{"compound": "β-HgS", "system": "+3% biaxial strain in the (001) plane", "measured": "unstrained HgS (F-43m): volume 25.05 Å³/atom (diffraction)", "method": "GGA-PBEsol", "cell volume per atom [Å³ per atom]": 25.8}
{"compound": "PbGeAs₂", "space_group": "I-42d", "method": "vdW-DF3-opt1", "enthalpy of formation [eV atom⁻¹]": 0.11}
{"compound": "Mo2AlNi", "space_group": "Cmmm", "method": "MACE-MPA-0 (machine-learned potential)", "remark": "without LO-TO splitting", "ω_max(Γ) [cm^-1]": 289}
{"compound": "AgC₂N₃", "space_group": "Cmcm", "method": "r²SCAN+D3(BJ)", "remark": "doubtful", "enthalpy of formation [eV atom⁻¹]": 0.33}